When rhombohedral YOF (space group R-3m) is calculated with HSE06+D3, the εs is 11.6.
When DyIrCuGe2 (dysprosium iridium copper germanide) (space group P4/nmm) is calculated with GGA-PBE, the E_f is -0.60 eV atom⁻¹.
We ran r²SCAN+rVV10 on TcRe2O8Cl2 (space group P-1) and found that its ρ is 4.97 g/cm^3 and its atomization energy per atom is 5.23 eV atom⁻¹.
When Lu2Sc2Ni2C5 (lutetium scandium nickel carbide) (space group Pmm2) is calculated with r²SCAN, the shear modulus G is 107 GPa and the Young's modulus E is 262 GPa.
We ran PBE against the same mixture on YAc3Te6 (yttrium actinium telluride) (space group R-3c) (compare: mixture) and found that its E(compound) − E(competing-phase mixture) in DFT-PBE is 45 meV atom⁻¹.
When YCl3 (yttrium chloride) (space group P6_3/mmc) is calculated with r²SCAN+rVV10, the E_f is -2.58 eV atom⁻¹. As measured, YCl3 (C2/m) has a formation enthalpy of -1000 kJ/mol, or -2.591 eV/atom (298 K, evaluated from experimental literature data).
When NaLuF4 (sodium lutetium fluoride) (space group I4_1/amd) is calculated with PBEsol, harmonic, the lowest Γ-point optical phonon frequency (PBEsol, negative if imaginary) is 9 1/cm, the PBEsol wavenumber of the highest mode at q = 0 with no LO-TO correction is 470 1/cm, the lowest phonon frequency at cell-doubling q-points (PBEsol, negative if imaginary) is 52 1/cm, the GGA-PBEsol frequency of the leading phonon instability (negative, 0 if absent) is 0 1/cm, the upper edge of the PBEsol phonon spectrum is 470 1/cm and the PBEsol mean phonon frequency ⟨ω⟩ is 243 1/cm.
We ran HSE on ZrI3 (zirconium iodide) (space group P-62m) and found that its computed bandgap energy is 1.14 eV.